DFT results

InGa3Al4As8 [Cm], Se substituting for As (site 5 of 8), 1 in 24; HSE06 (remark: doubtful); calculated largest E_g near the Fermi energy: 1.204 eV
monoclinic Ga2S3 [Cc], Sb substituting for Ga (site 1 of 2), 1 in 24; GW (G₀W₀@r2SCAN); calculated largest E_g near the Fermi energy: 2.870 eV; calculated HOMO-LUMO gap: 2.870 eV [observed: undoped Ga2S3 (monoclinic, Cc): band gap 3.05 eV (single crystal, 300 K, thermoreflectance)]
Rb2MnF5 [P4/mmm, #123], neutral Rb-site vacancy (V_Rb), cell size N_atoms = 32; HSE06; calculated largest E_g near the Fermi energy: 2.878 eV; calculated HOMO-LUMO gap: 0.000 eV; net spin magnetization integrated over the cell: 1 Bohr magnetons; maximum site-projected spin moment: 3.722 Bohr magnetons
HfSn3SSe7 [P3m1]; HLE17; calculated largest E_g near the Fermi energy: 0.833 eV; calculated HOMO-LUMO gap: 0.833 eV
scheelite-type BaWO4, Pb on the W site (Pb_W), 25% Pb doping; optB88-vdW; calculated largest E_g near the Fermi energy: 2.219 eV; calculated HOMO-LUMO gap: 0.021 eV
Ga6N5P [R3], neutral N vacancy (site 1 of 3), 24-atom cell; r2SCAN; calculated largest E_g near the Fermi energy: 0.771 eV; calculated HOMO-LUMO gap: 0.130 eV
TiGeSe6 [P-1, #2]; vdW-DF3-opt2; calculated largest E_g near the Fermi energy: 0.383 eV; calculated HOMO-LUMO gap: 0.383 eV
Ag2Zn2TeO6 [C2/m, #12], Ga on the Zn site (Ga_Zn), 1 of 8 replaced; r2SCAN+SOC; calculated largest E_g near the Fermi energy: 0.939 eV; calculated HOMO-LUMO gap: 0.000 eV
In3Al3As4Sb2 [P2, #3], Mg on the In site (Mg_In) (next to 2 As and 2 Sb), 1 of 6 replaced; PBEsol (remark: doubtful); calculated largest E_g near the Fermi energy: 0.254 eV
InGa3As4 [Pm, #6]; HSE06; calculated largest E_g near the Fermi energy: 0.769 eV; calculated HOMO-LUMO gap: 0.769 eV [observed: In0.25Ga0.75As (alloy, F-43m): band gap 1.18 eV (film, strained on GaAs, optical measurement)]
LuCuO3 [Pnma, #62], F on the O site (F_O) (next to 2 Cu), 1 of 24 replaced; DD-r2SCANH; calculated largest E_g near the Fermi energy: 0.355 eV; calculated HOMO-LUMO gap: 0.355 eV; net spin magnetization integrated over the cell: 1 Bohr magnetons; maximum site-projected spin moment: 0.387 Bohr magnetons
AgNCO [R-3, #148], Ge on the C site (Ge_C), 8.33% Ge doping; DD-r2SCANH+SOC; calculated largest E_g near the Fermi energy: 4.236 eV; calculated HOMO-LUMO gap: 4.236 eV
Ca4BiTe2I [I4/mmm, #139], Ge on the Bi site (Ge_Bi), 1 of 4 replaced; HSE06 (remark: doubtful); calculated largest E_g near the Fermi energy: 0.725 eV; calculated HOMO-LUMO gap: 0.555 eV
InAl3P2Sb2 [Cmm2, #35], S on the Sb site (S_Sb), 12.5% S doping; HSE06; calculated largest E_g near the Fermi energy: 0.459 eV; calculated HOMO-LUMO gap: 0.000 eV
BeCdGe2P4 [I-4, #82], Pb on the Ge site (Pb_Ge) (site 1 of 2), 1 of 10 replaced; N12-SX; calculated largest E_g near the Fermi energy: 1.664 eV; calculated HOMO-LUMO gap: 1.664 eV
Ga6PAs2Sb3 [Cm, #8], neutral Sb-on-As antisite (Sb_As) (site 2 of 2), cell size N_atoms = 36; HSE06; calculated largest E_g near the Fermi energy: 0.632 eV; calculated HOMO-LUMO gap: 0.632 eV